- Mg (Im-3m): PBE+D3 atomic volume 23.0 Å^3/atom; vs experimental value: Mg (P63/mmc): volume = 23.79 Å³/atom (diffraction)
- MnSnTe3 (R3): GGA-PBE D(E) averaged from about 0.2 eV below to about 0.2 eV above E_F 0.453 states/eV per atom, spin polarization near E_F 38.01 %, maximum site-projected spin moment 3.585 μ_B
- CuGdLaO4 (Cmmm, No. 65): HSE (remark: doubtful) maximum site-projected spin moment 6.860 μ_B
- PtCuAl3 (P3m1), -1% biaxial strain in the (0001) plane: EAM (force field) (remark: doubtful: it relaxed to a cell whose proportions differ from the given one's by over 8%; without LO-TO splitting) top zone-centre optical mode 340 cm-1
- BiNbLi2O6 (R-3, No. 148): SevenNet-0 (machine-learned potential) atomic volume 11.8 Å^3/atom
- NbZrSr2O6 (I4/m, No. 87), +1.2% (100) biaxial strain: CHGNet 0.3.0 (machine-learned potential) E_strain 2.279 meV per atom, mean in-plane normal stress in the tension-positive convention 2.102 GPa
- Rb3As5O9 (P31m, No. 157): GGA-PBEsol heat of formation -1.47 eV/atom
- ordered Sn0.5Si0.125Ge0.375 (P3m1, No. 156): DFT-LDA D(E) averaged from about 0.2 eV below to about 0.2 eV above E_F 0.048 states/eV per atom
- InCl3, 2D sheet, same cell size and shape as InBr3: GGA-PBEsol electron affinity χ 4.66 eV
- tetragonal perovskite TiSnO3: r²SCAN (remark: doubtful) electron band mass 1.08 m_0
- TaZrCN (P4/mmm, No. 123): MACE-MPA-0 (machine-learned potential) G_Hill 170.7 GPa, Hill Young's modulus E_H 435.1 GPa, elastic constant C11 535.5 GPa, elastic constant C12 259.8 GPa, elastic constant C13 173.1 GPa, elastic constant C33 605.6 GPa
- AlGaInSb3 (P1, No. 1), Cm-type ordering: GGA-PBEsol cell length a 4.433 Å, lattice parameter b 8.850 Å, cell parameter along the c axis 9.914 Å, mass per unit volume 5.192 g/cm^3, ⟨d_NN⟩ 2.689 Å
- PtPdGe2 (Pmn21), at 5 GPa: SCAN D(E) averaged from about 0.2 eV below to about 0.2 eV above E_F 0.239 states/eV per atom
- NiCoGe2 (Pmc2_1, No. 26): GGA-PBE (remark: doubtful: it includes the strain energy of another functional's geometry) heat of formation -0.24 eV/atom
- TaNbTi2Si4 (Pmmm), at 2.5 GPa: LAK D(E) averaged from about 0.2 eV below to about 0.2 eV above E_F 0.471 states/eV per atom
- HfSrO3 (Cmcm, No. 63), uniaxial strain ε = -1% along [100]: GGA-PBE longest center-to-vertex distance in the O coordination polyhedron 2.091 Å, mean ε_trans 0.183 %
- Ga3In3P5As (P3m1, No. 156): GFN1-xTB (tight binding) bulk modulus B 67 GPa
- Pb2GaSbO6 (P4/mmm), -1% biaxial strain in the (100) plane: PBE0@PBE calculated smallest direct gap 2.438 eV
- ordered Cd0.125Hg0.125Zn0.75S (P3m1, No. 156), [11-20]–[1-100] shear strain: +2.25%: HSE06@PBE calculated smallest direct gap 1.799 eV
- wurtzite CdTe (P63mc), +1% uniaxial strain along [1-100]: GGA-PBE atomic volume 36.6 Å^3/atom; vs experimental value: unstrained CdTe (F-43m): volume = 34.01 Å³/atom (diffraction)
- ordered BiGa0.5In0.5S3 (P-6m2, No. 187), uniaxial strain ε = +1.5% along [0001]: GGA-PBEsol mean ε_trans -0.550 %
- MnCoPrSi2 (I-4m2, No. 119): GGA-PBEsol D(E) averaged from about 0.2 eV below to about 0.2 eV above E_F 1.986 states/eV per atom, spin polarization near E_F -28.26 %, maximum site-projected spin moment 0.577 μ_B
- Al3NP2 (P3m1), -3% biaxial strain in the (0001) plane: GGA-PBE lowest optical phonon frequency at Γ (imaginary shown as negative) 87.82 cm-1
- ordered In0.75Ga0.25Te0.25Se0.75 (P3m1, No. 156), +2% strain along the [11-20] axis, no transverse cell relaxation: PBE0 calculated bandgap energy 1.48 eV
- SnO2, 2D sheet, in-plane uniaxial ε = +1%, ⊥ shortest lattice translation: rSCAN electron affinity χ 5.48 eV
- TiSiO4 (P-3m1, No. 164): r²SCAN heat of formation -3.06 eV/atom
- HfSi5C4Ge2 (Pmm2, No. 25): GFN1-xTB (tight binding) (remark: without LO-TO splitting) top zone-centre optical mode 741 cm-1
- ordered In0.5Al0.5BP2 (Amm2, No. 38), uniaxial strain ε = +1% along [001]: PET-MAD-S 1.6+D3(BJ) (machine-learned potential) E_strain 0.984 meV per atom, uniaxial normal stress (compression negative) 1.893 GPa
- GaAl6P7 (I-4m2): PET-OMat-S+D3(BJ) (machine-learned potential) elastic constant C44 62.34 GPa, VRH Poisson's ratio 0.267, hardness (Vickers, empirical estimate) 7.222 GPa, longitudinal sound velocity v_l (polycrystalline) 7.572 km/s, transverse wave speed c_T in a polycrystalline solid 4.267 km/s, θ_D^el 518.5 K
- NaRb5Se3 (P-62m, No. 189): HSE06@PBE calculated smallest direct gap 1.923 eV
- HfPtS4 (P2/m), -0.75% biaxial strain in the (100) plane: PBE+D3(BJ) calculated bandgap energy 0.67 eV
- GaScO3 (C2/m, No. 12): GGA-PBE mass per unit volume 4.774 g/cm^3, ⟨d_NN⟩ 1.966 Å, cell length a 11.17 Å, lattice parameter b 3.105 Å, cell parameter along the c axis 6.773 Å, angle β between the conventional lattice vectors a and c 105.4 degrees